Q: What does DFT (r2SCAN) give for NaLiV2S4 in P-3m1?
A: The average volume per atom is 15.4 Å³ per atom.

Task: estimate the r²SCAN+D3(BJ)-ATM result for Sr2YSbO6 in R-3.
Answer: average volume per atom 14.0 Å³ per atom

Task: estimate the EAM (force field) result for Fe3Ni8 in C2/m.
Answer: average volume per atom 10.5 Å³ per atom

Task: estimate the rVV10 result for USb in Pm-3m.
Answer: average volume per atom 27.0 Å³ per atom
As measured, USb (Fm-3m) has a volume of 29.45 Å³/atom (diffraction).

Q: What does mBEEF give for Ta2Ti2Cu3 in P3m1?
A: The average volume per atom is 14.4 Å³ per atom.

Task: estimate the DFT (r2SCAN) result for Pb5SnS6 in P2/m.
Answer: average volume per atom 26.3 Å³ per atom

Task: estimate the DFT (r2SCAN) result for Sc5Ru4In in P4/mmm.
Answer: average volume per atom 17.5 Å³ per atom

Q: What does Stillinger-Weber (force field) give for CdHgSeTe in Cm?
A: The average volume per atom is 30.9 Å³ per atom.

Task: estimate the MACE-MPA-0 (machine-learned potential) result for Nb3ON2 in P4/mmm.
Answer: average volume per atom 13.0 Å³ per atom

Q: What does DFT (PBEsol) give for Ti2NbSi6 in C222?
A: The average volume per atom is 14.0 Å³ per atom.

Q: What does DFT (PBEsol) give for Cs2Sn2Bi2I3Br9 in P1?
A: The average volume per atom is 44.5 Å³ per atom.

Task: estimate the MACE-MPA-0 (machine-learned potential) result for Ba2Mg5Si3 in P4mm.
Answer: average volume per atom 25.5 Å³ per atom